Calculated properties

| crystal | symmetry | case | method | remark | result |
|---|---|---|---|---|---|
| rhombohedral Sc<sub>3</sub>IrO<sub>6</sub> (scandium iridium oxide) | #148 | - | r²SCAN | - | net magnetic moment 0.00 μB/atom |
| tetragonal ScMo<sub>2</sub>O<sub>6</sub> (scandium molybdenum oxide) | #136 | - | HSE06 | - | computed band gap 0.00 eV |
| trigonal MgCd<sub>2</sub>O<sub>3</sub> (magnesium cadmium oxide) | #164 | - | HSEsol | - | volume 11.5 Å³/atom |
| trigonal CrTi<sub>2</sub>O<sub>6</sub> (chromium titanium oxide) | #162 | - | PBEsol | - | formation energy -2.60 eV/atom |
| tetragonal AuTh<sub>4</sub>Se<sub>3</sub> (gold thorium selenide) | #139 | - | r²SCAN+rVV10 | - | net magnetic moment 0.00 μB/atom |
| cubic intermetallic AgCd<sub>2</sub> | #225 | - | r²SCAN | - | volume 23.0 Å³/atom |
| rhombohedral ordered Ba<sub>2</sub>CrW<sub>0.5</sub>Mo<sub>0.5</sub>O<sub>6</sub> | #166 | - | r²SCAN | - | formation energy -2.78 eV/atom |
| monoclinic SrTi<sub>5</sub>O<sub>11</sub> (strontium titanium oxide) | #14 | - | evGW0 from r²SCAN | - | least direct gap by evGW0 4.86 eV |
| trigonal Ti<sub>4</sub>SnSe<sub>8</sub> (titanium tin selenide) | #164 | - | r²SCAN+rVV10 | - | shear modulus 26 GPa; Young's modulus 65 GPa |
| Sc2RuCu | P4/mmm | (102) surface | r²SCAN+rVV10 | - | surface energy 1.87 J/m2 |
| tetragonal Li<sub>2</sub>ZnSnS<sub>4</sub> (lithium zinc tin sulfide) | #82 | - | r²SCAN | - | volume 21.3 Å³/atom |
| orthorhombic CsSm<sub>2</sub>CuSe<sub>4</sub> (cesium samarium copper selenide) | #63 | - | r²SCAN | 4f moments left out | net magnetic moment 0.00 μB/atom |
| tetragonal Hf<sub>2</sub>TiN<sub>3</sub> (hafnium titanium nitride) | #139 | interstitial F atom | r²SCAN | with the framework broken | binding energy of one added F atom 0.37 eV |
| ErIrGa | Pnma | - | r²SCAN | - | volume 18.4 Å³/atom |
| orthorhombic ZrGe<sub>2</sub>O<sub>6</sub> | #60 | - | LDA | - | computed least direct gap 3.18 eV |
| silicocarnotite-type Ca<sub>3</sub>Y<sub>2</sub>Si<sub>3</sub>O<sub>12</sub> | - | - | HSE06 | - | computed least direct gap 6.84 eV |
| tetragonal intermetallic Zr<sub>4</sub>CoPd | #124 | (110) surface plane, spin-restricted | r²SCAN | - | surface energy 1.62 J/m2 |
| TiGeSb | P4/nmm | pH: 14 | a Pourbaix diagram (r²SCAN, with tabulated energies of ions and oxides) | - | driving force to decompose in water at pH 14 and 0 V 1.29 eV per atom; share of its atoms other than O and H that dissolve or leave as gas at pH 14 and 0 V 33 %; volume of the solids with oxygen that it turns into at pH 14 and 0 V, over its own 0.6 |
| Ti6Ni7Ga16 | Fm-3m | - | r²SCAN | - | formation energy -0.45 eV/atom |
| TiSeBr | P21/m | - | r²SCAN+rVV10 | - | density 4.85 g/cm³; energy above competing phases 27 meV/atom; cohesive energy 4.42 eV/atom; states at Fermi level 0.25 per eV per atom |
| Na2MgGeO4 | Pc | - | HSE06 | - | computed least direct gap 5.24 eV; density 3.20 g/cm³; energy above competing phases -14 meV/atom |
| monoclinic KNd(SO<sub>4</sub>)<sub>2</sub> | #12 | (110) surface plane | r²SCAN | - | adsorption energy of H2O on a metal or metalloid ion -1.00 eV; adsorption energy of NH3 on a metal or metalloid ion -1.06 eV; adsorption energy of H2O on a metal or metalloid ion less that of NH3 0.06 eV |
| Zn2V2O7 | P-1 | no spin | r²SCAN | - | formation energy -2.23 eV/atom |
| shannonite Pb<sub>2</sub>O(CO<sub>3</sub>) | - | - | r²SCAN+rVV10 | - | shear modulus 20 GPa; Young's modulus 49 GPa |